First-principles data

When ordered HfGe<sub>0.5</sub>Si<sub>0.5</sub>O<sub>4</sub> (I-4, #82) is calculated with HSE06@PBE, the computed band gap is 6.59 eV.
We ran HSE06@PBE on BiSbO4 (Cmmm) and found that its computed band gap is 1.84 eV.
When diamond (C) (+2% equibiaxial strain in (001)) is calculated with HSE06@PBE, the computed band gap is 4.52 eV. In experiments on unstrained C (diamond, Fd-3m), the band gap is 5.5 eV (bulk).
When Mg2Cd2SSeTe2 (Pmm2) (+1% biaxial strain in the (001) plane, other dimensions held) is calculated with rSCAN, the computed band gap is 1.55 eV.
When ordered W<sub>0.5</sub>Mo<sub>0.5</sub>SSe (P3m1, #156) (+1.5% equibiaxial strain in (0001)) is calculated with PBE+D3(BJ), the computed band gap is 0.71 eV. Measurements on W0.5Mo0.5SSe (alloy, P63/mmc) find an optical gap of 1.74 eV (nanostructure, UV-Vis absorbance).
We ran HSE06@PBE on O5 Ta2 (Cmmm, #65) and found that its computed band gap is 3.98 eV. In the lab, O5 Ta2 (phase not stated) shows a band gap of 4.0 eV (n-type).
We ran HSE06 on an atomically thin sheet of Ge2 S5 Sb1 Sc1 (uniaxial strain of -2% parallel to the shortest primitive vector) and found that its computed band gap is 1.19 eV.
We ran PBEsol on Au1 Ni7 (Fm-3m, #225) (strained +4.5% in shear between [110] and [001]) and found that its computed band gap is 0.00 eV.
We ran PBE on Pb1 S1 Zr1 (P4/nmm, #129) (at p = 1.5 GPa) and found that its computed band gap is 0.00 eV.
We ran PBE0@PBE on 6H-SiC (P6<sub>3</sub>mc, #186) (biaxially strained by +2.4% in the (11-20) plane, cell otherwise fixed) and found that its computed band gap is 3.41 eV. Experimentally, unstrained SiC (6H, P63mc) has a band gap of 3.0 eV (indirect).
When ordered Sn<sub>0.0625</sub>Ge<sub>0.1875</sub>Si<sub>0.75</sub> (Cm, #8) (biaxially strained by +2.4% in the (100) plane, cell otherwise fixed) is calculated with PBEsol, the computed band gap is 0.23 eV.
When ScAlO3 (R3c) (+1.5% biaxial strain in the (0001) plane) is calculated with HSEsol, the computed band gap is 6.44 eV.